DFT results

Formula	Space group	Theory	Result	measured
Sb	P6₃/mmc	GGA-PBEsol	ρ_calc 7.679 g/cc; nearest-neighbor distance averaged over all atoms 3.197 Å; cell length a 3.505 Å; c lattice constant 4.949 Å; ⟨dNN⟩ (Sb site, 12-fold coordination) 3.351 Å	a = 3.33, c = 5.23 Å (diffraction); Sb (grey, R-3m): density = 6.68 g/cm³ (293 K)
MgHgTe₁₀	C2/m	PBE+D3(BJ)	ρ_calc 6.587 g/cc; nearest-neighbor distance averaged over all atoms 2.838 Å; cell length a 10.94 Å; b-axis lattice constant 7.988 Å; c lattice constant 9.003 Å; cell angle beta (conventional cell) 105.9 deg	-
Ba₂NF	P-3m1	r²SCAN	ρ_calc 5.760 g/cc; nearest-neighbor distance averaged over all atoms 2.765 Å; cell length a 3.868 Å; c lattice constant 6.845 Å; ⟨dNN⟩ (Ba site, 6-fold coordination) 2.817 Å	-
Hf4Pb4C5Ge3	P3m1	rev-vdW-DF2	ρ_calc 9.034 g/cc; nearest-neighbor distance averaged over all atoms 2.364 Å; cell length a 3.767 Å; c lattice constant 27.23 Å; ⟨dNN⟩ (Hf site, 4-fold coordination) 2.401 Å	-
Ca2MgH4As2O10	P-1	GGA-PBEsol	ρ_calc 3.507 g/cc; nearest-neighbor distance averaged over all atoms 1.558 Å; cell length a 5.565 Å; b-axis lattice constant 5.890 Å; c lattice constant 6.995 Å; ⟨dNN⟩ (As site, 4-fold coordination) 1.716 Å	density = 3.483 g/cm³ (talmessite, calculated from unit cell, X-ray)
Co₃IrSi₈	C2/m	GGA-PBEsol	ρ_calc 6.254 g/cc; nearest-neighbor distance averaged over all atoms 2.303 Å; cell length a 12.64 Å; b-axis lattice constant 3.795 Å; c lattice constant 6.650 Å; cell angle beta (conventional cell) 98.78 deg	-
Pb₂SnTaO₆	P4/mmm	GGA-PBEsol	ρ_calc 9.870 g/cc; nearest-neighbor distance averaged over all atoms 2.179 Å; cell length a 4.079 Å; c lattice constant 8.191 Å; ⟨dNN⟩ (Sn site, 6-fold coordination) 2.069 Å	-
BaPb2Sn3O9	P4/mmm	GGA-PBEsol	ρ_calc 8.498 g/cc; nearest-neighbor distance averaged over all atoms 2.211 Å; cell length a 4.093 Å; c lattice constant 12.27 Å; ⟨dNN⟩ (Pb site, 12-fold coordination) 2.888 Å	-